Simulation summary

optB88-vdW gives ε-iron monosilicide a calculated minimum vertical band gap of 0.180 eV. In experiments on it, the smallest direct gap is 0.07 eV (cubic FeSi (B20), single crystal, 7 K, spectroscopic ellipsometry). LDA (VWN) predicts that Bi3SbTe6 in R-3m (remark: doubtful: the gap is so narrow that the bands may be crossed or inverted) has a calculated minimum vertical band gap of 0.095 eV. DFT (PBE) predicts that KRbAu2 in Fm-3m (-1.6% biaxial strain in the (001) plane) (remark: doubtful: the gap is so narrow that the bands may be crossed or inverted) has a calculated minimum vertical band gap of 1.269 eV. rev-vdW-DF2 predicts that Ga3Al2InN6 in P31m has a calculated minimum vertical band gap of 1.916 eV. PBE0@PBE predicts that tetragonal rutile tin(IV) oxide has a calculated minimum vertical band gap of 3.475 eV. Measurements on SnO2 (P42/mnm) find a band gap of 3.8 eV (rutile, powder, UV-vis-NIR diffuse reflectance). DFT (PBEsol) gives orthorhombic BeSiN2 in Pna21 a calculated minimum vertical band gap of 5.122 eV. HSEsol gives KBiHf2O6 in Amm2 (at 5 GPa) a calculated minimum vertical band gap of 5.275 eV. DFT (PBEsol) predicts that zinc-blende cadmium(II) selenide (+0.75% biaxial strain in the (111) plane) has a calculated minimum vertical band gap of 0.419 eV. When unstrained CdSe (sphalerite, F-43m) is measured, the band gap is 1.7 eV (300 K, direct). optB88-vdW gives InGaN2 in Pmc21 (-0.5% uniaxial strain along [001]) a calculated minimum vertical band gap of 0.422 eV. Experiment gives In0.5Ga0.5N (alloy, wurtzite, P63mc) a band gap of 1.75 eV (film, 295 K, optical absorption). HSE06@PBE gives Li3NbS4 in P-43m (+0.75% biaxial strain in the (001) plane) a calculated minimum vertical band gap of 4.345 eV. DFT (PBE) predicts that HfSnS3Se in P3m1 (+2.4% uniaxial strain along [1-100]) has a calculated minimum vertical band gap of 1.308 eV. HSE06 hybrid DFT gives Cd2SeTe in R3m a calculated minimum vertical band gap of 0.941 eV. HSE06@PBE predicts that MgZn3O4 in I-42m (+1.5% biaxial strain in the (100) plane) has a calculated minimum vertical band gap of 2.915 eV. Measurements on MgZn3O4 (alloy, P63mc) find a band gap of 3.83 eV (film, optical absorption). rSCAN predicts that hexagonal diamond (carbon) has a calculated minimum vertical band gap of 5.218 eV. In experiments on C (diamond, Fd-3m), the smallest direct gap is 7.3 eV (Γ25'v to Γ15c). HSE06@PBE predicts that BaSrO2 in R-3m has a calculated minimum vertical band gap of 4.100 eV. HSE03 predicts that a 2D form of Sc2Se2Te has a calculated minimum vertical band gap of 1.784 eV.